First-principles data

LDA gives B6NP5 [Pmm2] (+1.5% biaxial strain in the (001) plane) a hole mass (harmonic mean over directions) of 0.302 m_e.
PBEsol predicts that Ag2CdGeSeTe3 [Ama2, #40] has a volume of 29.8 Å³/atom.
optPBE-vdW gives C14H12Ag2F6N4O4 [P-1, #2] (remark: doubtful: it includes the strain energy of another functional's geometry) an energy of formation of -0.57 eV/atom.
rVV10 gives C38H40Cl6N6O2S2 [P-1, #2] a volume of 10.6 Å³/atom. Measurements on it find a volume of 11.05 Å³/atom (173 K, diffraction).
SevenNet-l3i5 (machine-learned potential) predicts that TaSnSe2 [P6_3/mmc, #194] has a volume of 23.9 Å³/atom.
LDA gives Sn6Si3C [R3m] a density of states within about 0.2 eV of the Fermi level of 0.120 states/eV per atom.
r2SCAN gives La4ScSbSe2 [P2/m, #10] (fixed La4BiSbSe2 cell) a density of states within about 0.2 eV of the Fermi level of 0.990 states/eV per atom, a shear modulus (Hill average) of 9.97 GPa, a Young's modulus (Hill average) of 28.03 GPa, a Poisson's ratio (Hill average) of 0.406, a longitudinal speed of sound in a polycrystal of 3.332 km/s and a transverse speed of sound in a polycrystal of 1.326 km/s.
r2SCAN+SOC gives Pb2ZrO2Se2 [I4/mmm, #139] (under uniaxial strain of +1% in the [110] direction) a volume of 20.6 Å³/atom.
PBEsol gives TiSnS4 [I-4, #82] an energy of formation of -0.67 eV/atom.
LDA gives LiSr2AuO4 [P4/mmm] an elastic Debye temperature of 400.3 K.
PBEsol predicts that Ir7Ni2 [P-31m, #162] (fixed Co7Ni2 cell) has an elastic constant C33 of 1734 GPa, an elastic constant C44 of 350.1 GPa, a Poisson's ratio (Hill average) of 0.321, a longitudinal speed of sound in a polycrystal of 7.864 km/s, a transverse speed of sound in a polycrystal of 4.041 km/s and an elastic Debye temperature of 617.3 K.
HSE06 gives In2ZrCl6 [R-3, #148] (fixed In2ZrBr6 cell) a calculated band gap of 3.70 eV.
PET-OMat-S (machine-learned potential) gives Cr6NiPt [Pm-3, #200] a shear modulus (Hill average) of 70.34 GPa, a Young's modulus (Hill average) of 188.8 GPa, an elastic constant C11 of 340.3 GPa, an elastic constant C12 of 129.4 GPa, an elastic constant C44 of 53.35 GPa and a Poisson's ratio (Hill average) of 0.342.
r2SCAN+D3(BJ) gives BaCuTeF [P4/nmm, #129] a calculated band gap of 1.21 eV. When it is measured, the band gap is 2.3 eV (P4/nmm, 298 K, bulk).
vdW-DF3-opt1 predicts that BeCaO2 [I-42d] (+0.5% biaxial strain in the (001) plane) has an energy relative to the unstrained cell of 0.373 meV/atom and a mean in-plane stress, positive in tension of 1.336 GPa.
HSE06+D3 predicts that CTe2 [Pbcn, #60] ((001) plane strained biaxially by +2.4%, remaining dimensions unchanged) (remark: doubtful) has a hole mass (harmonic mean over directions) of 0.571 m_e.
BEEF-vdW predicts that C7H3IN4 [P2_1, #4] (pressurized to 4.5 GPa) has a hole mass (harmonic mean over directions) of 0.972 m_e.
HSEsol predicts that NiOF3 [C2/m, #12] (under uniaxial strain of -0.8% in the [010] direction) (remark: doubtful: the run may have ended in a false, metastable or unconverged electronic or spin state) has a net moment of 0.60 μB/atom.
HSE06 gives Lu2GeTe [I-42d] (on the lattice of In2GeTe) a calculated band gap of 0.79 eV.
r2SCAN gives Ni3Sb4 [C2/m, #12] a shortest distance from Sb to its first shell of neighbours of 2.551 Å and a longest distance from Sb to its first shell of neighbours of 2.961 Å.
SCAN predicts that CaTi2O5 [P-1, #2] (fixed CaGe2O5 cell) has an onset of strong absorption (10 per μm) of 3.852 eV, a reflectance at 589 nm of 16.28 %, a refractive index at 589 nm of 2.353, an extinction coefficient at 589 nm of 0.000, a refractive index at 193 nm of 2.333 and an extinction coefficient at 193 nm of 1.216.
MACE-MPA-0 (machine-learned potential) gives TaSnSi4CGe5 [R3, #146] an energy of formation of 0.36 eV/atom.
LDA predicts that ZnNbVO6 [Cm, #8] (under uniaxial strain of -2% in the [100] direction) has a hole mass (harmonic mean over directions) of 1.563 m_e.
MACE-MPA-0 (machine-learned potential) predicts that USn [R-3m, #166] has a volume of 23.9 Å³/atom.
EAM (force field) predicts that Fe2Pd3Pt2Ni [Amm2, #38] (under uniaxial strain of -3% in the [010] direction) has a volume of 13.4 Å³/atom.
r2SCAN predicts that KH2OCl [Pmma, #51] has a volume of 18.4 Å³/atom.
r2SCAN predicts that MnFeNi6 [P4/mmm, #123] has a density of states within about 0.4 eV of the Fermi level of 0.541 states/eV per atom, a spin polarisation near the Fermi level of -42.48 % and a largest spin moment on one atom of 3.572 μB.
HISS predicts that B20 CoSi has a calculated band gap of 0.00 eV.
r2SCAN predicts that Pd4Ag3Sn2 [C2/m] (on the lattice of Pd4Cu3Sn2) (remark: doubtful) has a density of states within about 0.2 eV of the Fermi level of 0.237 states/eV per atom.
BLYP predicts that Nb2VN3 [I4/mmm, #139] has a net moment of 0.14 μB/atom.
r2SCAN+D3(BJ) predicts that Ag2CdSiS2Se2 [C2, #5] (+1.6% uniaxial deformation along [010], cell otherwise fixed) has a hole mass (harmonic mean over directions) of 1.079 m_e.
optB88-vdW predicts that Hf3Ti2In3 [Immm, #71] (sheared by +2.4% between the [001] and [100] axes) has a density of states within about 0.2 eV of the Fermi level of 0.822 states/eV per atom.